Q: What does DFT-PBEsol give for ordered In$_{0.5}$Ga$_{0.5}$AlO$_3$ (Cm, #8) (-0.75% biaxial strain in the (010) plane)?
A: The mean electron effective mass is 0.30 m_e.

Q: What does TPSS give for the Pd-Co compound PdCo<sub>3</sub> (Cmmm, No. 65)?
A: The mean Fermi velocity is 2.792 10⁵ m/s, the spin polarisation near the Fermi level is -76.10 % and the largest spin moment on one atom is 1.822 μB.

Task: estimate the DFT (LDA) result for AlB2-type TaB2 (P6/mmm) (+1.5% biaxial strain in the (0001) plane) (remark: without LO-TO splitting).
Answer: highest zone-center phonon frequency 785 cm-1

Q: What does PET-OMAD-S (machine-learned potential) give for Nb2SiN (P4/mmm)?
A: The volume is 14 Å³/atom.

Q: What does DFT-PBE give for the Sr-Mn-Au compound Sr<sub>2</sub>Mn<sub>3</sub>Au<sub>6</sub> (C2/c, No. 15)?
A: The formation energy is -0.4 eV/atom.

Task: estimate the DFT-PBEsol result for CN<sub>5</sub>Ta<sub>2</sub>W<sub>4</sub> (P3m1, No. 156).
Answer: density of states within about 0.4 eV of the Fermi level 0.356 states/eV per atom

Q: What does GFN1-xTB (tight binding) give for InGaAlAs<sub>3</sub> (indium gallium aluminum arsenide) (P3m1, No. 156) (remark: without LO-TO splitting)?
A: The highest zone-center phonon frequency is 326 cm-1.

Experimentally, Bi4Si3O12 (I-43d) has a volume of 14.38 Å³/atom (diffraction).
Q: What does MACE-MPA-0 (machine-learned potential) give for eulytite (bismuth orthosilicate)?
A: The volume is 15 Å³/atom.